Calculations on the (010) surface of Al2GaAs3 [Imm2] (18.3 Å film) with SCAN yield a conduction band minimum below the vacuum level of 4.1 eV. With DFT-PBE, we obtain for Mn_Fe in B2 FeRh [Pm3̄m] (25% Mn-doped) (remark: doubtful) a near-Fermi-level density of states (DOS, window half-width ≈ 0.4 eV) of 0.794 states/eV per atom. Calculations on Ga₂PSb [Cm] with DFT-PBEsol yield an a-axis length of 7.075 Å, a lattice parameter b of 4.088 Å, a c-axis length of 13.59 Å, a ρ of 5.015 g/cc, an average nearest-neighbor distance ⟨dNN⟩ of 2.448 Å and an average distance between Ga and its 4 nearest neighbours of 2.508 Å. With DFT-r2SCAN, we obtain for the SnSiO₄ (1 0 0) surface [P4̄2₁m] (11.3 Å thick) a VBM depth below vacuum of 7.7 eV. As measured, TiNiSi (Pnma) has a volume of 13.19 Å³/atom (diffraction). Calculations on orthorhombic TiNiSi [Pnma] with DFT-PBE yield an average volume per atom of 13 Å³/atom. As measured, Si0.70Ge0.30 (alloy, amorphous) has an optical gap of 1.5 eV (film, hydrogenated amorphous alloy). Calculations on As_Si (site 2 of 4) in Ge₃Si₇ [Imm2] (2.86% As-doped) with GFN1-xTB (tight binding) (remark: doubtful: the k-points may have missed a band edge, or a crossing of bands) yield a calculated max. energy gap near EF of 0.373 eV. With MACE-MPA-0 (machine-learned potential), we obtain for Pb₁₀ZnCdTe₁₂ [C2/m] (remark: doubtful: the cell and its end members may not have kept one structure) a mixing energy relative to Pb₅ZnTe₆ and Pb₅CdTe₆ in the C2/m structure of 0.167 meV/atom. Calculations on SnSi₃C₂Ge₂ [Pm] with RPBE (remark: doubtful: it includes the strain energy of another functional's geometry) yield a heat of formation of 0.4 eV atom⁻¹.